First-principles data

TM gives HfTe (P-6m2) (under an applied pressure of 2 GPa) a volume of 22 Å³ per atom.
DFT-PBEsol gives BaCrNiAs2 (I-4m2) (+3.6% isotropic strain within the (100) plane) (remark: without LO-TO splitting) a highest zone-center phonon of 291 cm⁻¹.
DFT-PBEsol gives ordered P2Se0.5Te2.5 (C2/m) a theoretical band gap of 0.0 eV.
PET-OMAD-S (machine-learned potential) predicts that W3Te (Pm-3n) has a bulk modulus of 239 GPa.
mBEEF gives Pd3In (Pm-3m) (under uniaxial strain of +2% in the [001] direction, other dimensions fixed) a density of states within about 0.2 eV of the Fermi level of 0.791 states/eV per atom, a mean Fermi velocity of 3.663 10⁵ m/s, an energy relative to the unstrained cell of 3.227 meV/atom and a uniaxial stress, positive in tension of 3.214 GPa.
optPBE-vdW predicts that rutile-type CaBr2 (P42/mnm) has a volume of 34 Å³ per atom. Experimentally, CaBr2 (Pnnm) has a volume of 32.74 Å³/atom (diffraction).
DFT-r2SCAN predicts that AgCuZn2 (P4/mmm) has a volume of 14 Å³ per atom.
DFT-HSE06 gives ordered MgSe0.5Te0.5 (I-42d) (ε_biax = +1.5% in the (100) plane, all other strains zero) a theoretical band gap of 3.1 eV.
PET-OMat-S+D3(BJ) (machine-learned potential) gives ordered Cd0.6Mg0.4Se0.2Te0.8 (I-4m2) a volume of 32 Å³ per atom.
r²SCAN+D4 predicts that InGaNAs (R3m) (-3% biaxial strain in the (0001) plane) has an energy relative to the unstrained cell of 20.17 meV/atom and a mean in-plane stress, positive in tension of -5.805 GPa.
vdW-DF-cx predicts that BaCaZnSn (F-43m) has a volume of 30 Å³ per atom.
DFT-r2SCAN predicts that CrMoNi10 (I4/mmm) (remark: doubtful) has a theoretical band gap of 0.0 eV.
DFT-HSE06 predicts that Rb3Sc3TeSe5 (Cm) has a theoretical band gap of 2.2 eV.
DFT-PBEsol gives SrPbHf2S5O (Imm2) a volume of 21 Å³ per atom.
HSE06+D3(BJ) predicts that ZnAl2S4 (R-3m) has a formation energy of -1.2 eV per atom.
DFT-r2SCAN gives TiV3C4 (Pmm2) a formation energy of -0.1 eV per atom.
DFT-r2SCAN predicts that PdGa2 (I4/mcm) has a formation energy of -0.4 eV per atom.
DFT-HSE06 predicts that Sn3Si4C3 (Cm) has a theoretical band gap of 0.0 eV.
DFT-HSE06 gives TaRh (Pmma) a volume of 16 Å³ per atom.
DFT-r2SCAN gives W3TaGeSi7 (P4mm) a density of states within about 0.4 eV of the Fermi level of 0.172 states/eV per atom.
MACE-MPA-0 (machine-learned potential) gives Sc3RhNi2 (P4/mmm) (remark: without LO-TO splitting) a highest zone-center phonon of 225 cm⁻¹.
WC gives Ba3Mg2CdO6 (C2) a volume of 18 Å³ per atom.
r²SCAN+D4 predicts that B2Al4P3As3 (P3m1) has a hole mass (harmonic mean over directions) of 0.360 m_e.
MACE-MPA-0 (machine-learned potential) gives NbV2Pd3 (P4/mmm) (remark: without LO-TO splitting) a highest zone-center phonon of 233 cm⁻¹.
DFT-r2SCAN gives Nb5MoC3N3 (P3m1) a density of states within about 0.4 eV of the Fermi level of 0.367 states/eV per atom.
DFT-PBEsol predicts that WTi2TaC4 (R3m) (remark: without LO-TO splitting) has a highest zone-center phonon of 711 cm⁻¹.
DFT (LDA) predicts that CsCl-type RuSi (Pm-3m) (uniaxial [111] strain of -2.4%) has a density of states within about 0.2 eV of the Fermi level of 0.105 states/eV per atom.
PBEsol+DMFT gives Pd3WS3Se2 (Cm) a largest lasting moment of a d shell in the paramagnet of 0.053 μB, a largest instantaneous moment of a d shell of 0.892 μB and a mass enhancement of the quasiparticles of 1.031.
GW (G0W0@HSE06) gives NaAgF2 (P21/m) a theoretical band gap of 4.0 eV.
DFT-PBEsol predicts that Rb2LiIrO6 (Fm-3m) has a formation energy of -1.1 eV per atom.
optB88-vdW gives MgTa2Ti (P4/mmm) a lowest optical phonon at the zone centre (negative if imaginary) of 60.50 cm⁻¹.
PBEsol+D3(BJ) predicts that Al6AsP2Sb3 (C2/m) has a density of states within about 0.4 eV of the Fermi level of 0.364 states/eV per atom.